Task: estimate the GGA-PBEsol result for the (010) surface of FeTeS [Pmn21] (4.9 Å film) (remark: doubtful).
Answer: WF 4.90 eV

Q: What does GGA-PBE give for the (100) surface of SnSi₂ (tin silicide) [I4/mmm] (thickness t = 8.3 Å) (remark: doubtful: it includes the strain energy of another functional's geometry)?
A: The surface formation energy is 0.74 J m⁻².

Task: estimate the GGA-PBE result for the MgCd₂ZnS₂O₂ (110) surface [Amm2] (thickness t = 5.2 Å).
Answer: computed band-gap energy 1.30 eV

Q: What does WC give for V₃GeN [Cmcm]?
A: The computed band-gap energy is 0.00 eV.

Task: estimate the GGA-PBE result for MgAg2 [Cmcm].
Answer: average DOS within approximately ±0.2 eV of the Fermi level 0.311 states/eV per atom

Q: What does GGA-PBE give for the (0001) surface of SnGe [R-3m] (7.1 Å film, hydrogen-capped)?
A: The CBM depth below vacuum is 4.53 eV.

Q: What does rVV10 give for an As(Te) center (site 1 of 2) in a sheet of GeSb₂Se₂Te₂ (1 in every 8 substituted)?
A: The unit-cell edge length a is 4.142 Å, the z_max − z_min of the atomic positions is 11.05 Å, the mean distance between the dopant and its 3 nearest neighbours is 2.783 Å and the relative variation of the area per atom is -1.807 %.

Q: What does r²SCAN give for the (110) surface of Ba₂PtH₆ (barium platinum hydride) [Cmce] (thickness t = 5.4 Å)?
A: The VBM depth below vacuum is 3.81 eV.

Q: What does DFT-LDA give for the (110) surface of 3C-SiC [F-43m] (4.6 Å film, hydrogen-capped)?
A: The VBM depth below vacuum is 5.40 eV.

Q: What does GGA-PBE give for ZnSiO₃ [R32]?
A: The mean atomic volume is 9.2 Å³ per atom.
Experiment gives ZnSiO3 (C2/c) a volume of 11.05 Å³/atom (diffraction).

Task: estimate the GGA-PBE result for orthorhombic PVO₄ [Cmcm] (remark: not the ground state).
Answer: mean atomic volume 11.2 Å³ per atom
In the lab, PVO4 (Cmcm) shows a volume of 10.65 Å³/atom (diffraction).

Task: estimate the r²SCAN result for a neutral Nb vacancy in Hf3NbC4 [R-3m] (32-atom cell).
Answer: average outward displacement of the defect's nearest neighbors 0.084 Å and maximum host-atom displacement Δr_max 0.088 Å

Q: What does GGA-PBEsol give for a neutral Sn(I) center in Cs₂SnI₆ (cesium tin iodide) [Fm3̄m] (36-atom host supercell, chemical potentials taken from the elemental phases)?
A: The formation energy is 0.71 eV.

Task: estimate the r²SCAN result for PtNi₇ intermetallic [C2/m] (remark: doubtful: it includes the strain energy of another functional's geometry).
Answer: ΔE_f -0.03 eV per atom

Q: What does GGA-PBE give for CuAs2 [Pnnm]?
A: The ΔE_f is 0.08 eV per atom.

Task: estimate the MACE-MPA-0 (machine-learned potential) result for a neutral V(O) center (next to 1 Ti) in BaPbTi₂O₆ (barium lead titanium oxide) [I4mm] (30-atom host supercell, chemical potentials taken from the elemental phases) (remark: doubtful: it relaxed to a cell whose proportions differ from the given one's by over 8%).
Answer: formation energy 5.10 eV

Q: What does GGA-PBE give for the C54 TiGe₂ (100) surface [Fddd] (thickness t = 6.2 Å)?
A: The surface formation energy is 1.52 J m⁻².

Q: What does GGA-PBEsol give for the Ga₃PAsSb (112̄0) surface [P3m1] (thickness t = 6.1 Å)?
A: The VBM depth below vacuum is 5.00 eV.

Task: estimate the RPBE result for a nanosheet of HfTiS₂Se₂ [Pm] (1L).
Answer: CBM depth below vacuum 5.30 eV

Task: estimate the HSEsol result for a nanosheet of Bi₃SbSe₂Te₄ [Cm] (1L) (remark: doubtful).
Answer: VBM depth below vacuum 6.14 eV

Q: What does GGA-PBEsol give for a sheet of BaSrF2I2?
A: The computed band-gap energy is 4.36 eV.

Q: What does GGA-PBE give for a nanosheet of CrMn₂O₆ (chromium manganese oxide)?
A: The VBM depth below vacuum is 7.23 eV.

Task: estimate the GGA-PBEsol result for a nanosheet of SnGeHf₂O₆ (remark: doubtful).
Answer: VBM depth below vacuum 5.91 eV

Q: What does PBE+D3(BJ) give for a sheet of TiSnS2Se2 [P2/m] (1 layer)?
A: The cleavage energy is 0.40 J m⁻².